Calculated properties

Formula, Symmetry, Case, Method, Remark, Result, expt.
Fe7Co, Im-3m, -, GGA-PBEsol, -, lowest ω_opt(Γ) (< 0 if imaginary) 183.1 cm⁻¹, -
AuGeSiP3, Cm, -, PET-OMAD-S (machine-learned potential), -, atomic volume 19.6 Å³ per atom, -
ordered InTe0.5S2.5, P1, -, WC, -, calculated band-gap energy 1.39 eV, -
ordered BaMg0.5Cd0.5Pt2In, C222, -, GGA-PBEsol, -, density ρ 10.23 g/cc; average nearest-neighbour interatomic distance 2.835 Å; cell length a 6.229 Å; lattice parameter b 11.90 Å; c 6.223 Å; average distance d_avg from Mg to the 4 nearest atoms 2.707 Å, -
Hf2PtS3Se3, P3m1, -, rVV10, -, density ρ 7.125 g/cc; average nearest-neighbour interatomic distance 2.583 Å; cell length a 3.706 Å; c 17.34 Å; average Pt-site bond length (6 nearest neighbors) 2.453 Å, -
ordered LiSn0.5Ge0.5Se1.5S0.5, Cm, -, HSE, -, "density ρ 4.082 g/cc; average nearest-neighbour interatomic distance 2.398 Å; cell length a 8.475 Å; lattice parameter b 9.584 Å; c 6.094 Å; ∠(a, c) of the conventional cell 128.8 degrees", -
ordered GaP0.25As0.25Sb0.5, Pmm2, -, GGA-PBEsol, -, Θ_D (elastic) 292.8 K, -
Zn2Sn2AsSb3, C2, -, r²SCAN, -, formation energy per atom -0.14 eV/atom, -
Mo2SSeTe2, R3m, +1.2% biaxial strain in the (0001) plane, r²SCAN+rVV10, -, lowest ω_opt(Γ) (< 0 if imaginary) 26.31 cm⁻¹, -
zinc-blende ZnSe, F-43m, "+2% biaxial strain in the (110) plane, other dimensions held", DFT-LDA, -, strain energy 7.874 meV atom⁻¹; average in-plane stress (σ_xx + σ_yy)/2 (tensile > 0) 3.147 GPa, -
Hf2In2N, R-3m, -, HSE, -, calculated band-gap energy 0.00 eV, -
diantimony tritelluride (Sb2Te3), P-1, -, rVV10, -, atomic volume 37.4 Å³ per atom, "Sb2Te3 (R-3m): volume 31.97 Å³/atom (302 K, diffraction)"
SnSi11, Pmm2, -, GGA-PBEsol, -, formation energy per atom 0.04 eV/atom, -
ZrNiAs, P63/mmc, -, HSE, -, calculated band-gap energy 0.00 eV, -
B3PAsSb, P3m1, -, WC, doubtful: it includes the strain energy of another functional's geometry, formation energy per atom 0.06 eV/atom, -
GaAl2PAs2, Immm, -, GGA-PBEsol, -, compression modulus 92 GPa, -